Simulation summary

compound, symmetry, case, functional, remark, result
IrSiTi, "Pnma, #62", Mg at infinite dilution, DFT (r2SCAN), -, enthalpy of solution of Mg substituting for Ti -0.45 eV; enthalpy of solution of Mg substituting for Ti at the solubility limit 0.36 eV; misfit volume of substitutional magnesium on the titanium sublattice 2.3 Å^3
Mg2InTaO6, R3, -, DFT (r2SCAN), -, shear modulus 79 GPa; Young's modulus 203 GPa
BaO8V3, "P21/m, #11", -, hybrid DFT (HSE06), -, E_f -2.69 eV per atom
Ag2GaTe4Tl, "I-4, #82", -, HSE06+D3, -, calculated minimum vertical gap between the valence and conduction bands 0.75 eV; calculated band gap with SOC 0.50 eV; ρ 6.66 g/cm3; E_compound − E_competing phases 66 meV per atom
AlBa2Pt, "R3m, #160", -, optB86b-vdW, -, E_f -0.61 eV per atom
AsLaP4(100) surface, "P21/m, #11", -, r²SCAN+rVV10, may be polar, specific surface energy 1.21 J m-2
AlNiY, "P-62m, #189", -, DFT (r2SCAN), -, bulk modulus 99 GPa
CGaTa3, "Cmcm, #63", -, DFT (r2SCAN), -, E_f -0.56 eV per atom
B10Ni19Y3, "C2/m, #12", pH: 7, "a Pourbaix diagram (r²SCAN, with tabulated energies of ions and oxides)", -, "energy above the Pourbaix hull at pH = 7 and E = 0 V 1.10 eV per atom; dissolved plus gaseous atom fraction on an O- and H-free basis (pH = 7, E = 0 V) 41 %; PBR based on oxygen-containing solid products (pH 7, 0 V) 0.0"
LuRh2Tl(110) surface, "Fm-3m, #225", -, DFT (r2SCAN), -, DFT-r2SCAN adsorption energy of atomic carbon 1.626 eV; r2SCAN E_ad(CH3) 0.47 eV; difference in adsorption energy (C minus CH3) at the r2SCAN level 1.16 eV
AlSiW, "P3212, #153", -, DFT (r2SCAN), -, "rms Fermi velocity 3.28 10⁵ m/s; ħω_p,a 2.58 eV; plasma frequency along the b axis 2.58 eV; plasma frequency ω_p along c 4.10 eV"
AgMnPO4, P-1, -, r²SCAN+U, -, volume 12.3 Å^3/atom
N3Ti4(101) surface, "C2/m, #12", -, DFT (r2SCAN), -, specific surface energy 1.82 J m-2
rock-salt zirconium monocarbide(100) surface, "Fm-3m, #225", -, "RPA, on RPBE's structures", -, adsorption energy of CO in the random phase approximation -0.94 eV
Nb3Te2, I4/mmm, -, DFT (r2SCAN), -, volume 23.3 Å^3/atom
Al6In17O36Sc, "P1, #1", -, DFT (r2SCAN), -, net magnetic moment μ 0.00 μ_B/atom
Ag2In2STe3, "C2, #5", -, DD-RSH-CAM with spin-orbit coupling, -, calculated excess of the smallest direct bandgap over the fundamental bandgap at the DD-RSH-CAM level 0.00 eV
Ga2Ge2O7, "C2/c, #15", -, hybrid DFT (HSE06), -, calculated minimum vertical gap between the valence and conduction bands 4.72 eV; calculated band gap with SOC 4.72 eV
Ga4GeSb2Te, "I-4, #82", neutral vacant Ga site, r²SCAN+rVV10, -, change in net magnetic moment per vacancy 0.00 μB
GdNiO2, "C2/m, #12", -, hybrid DFT (HSE06), -, net magnetic moment μ 0.00 μ_B/atom
Pd5Bi2, C2/m, (20-1) surface, DFT (r2SCAN), -, specific surface energy 0.78 J m-2
InSbTe3, "P2/m, #10", without spin polarization, r²SCAN+rVV10, -, ρ 6.41 g/cm3; cohesive energy of the solid 2.82 eV per atom; DOS at E_F 0.315 per eV per atom
Cs2TiTe3O12, R-3m, -, DD-RSH-CAM with spin-orbit coupling, -, calculated excess of the smallest direct bandgap over the fundamental bandgap at the DD-RSH-CAM level 0.31 eV
barium tellurite, "P21/m, #11", -, HSEsol, -, net magnetic moment μ 0.00 μ_B/atom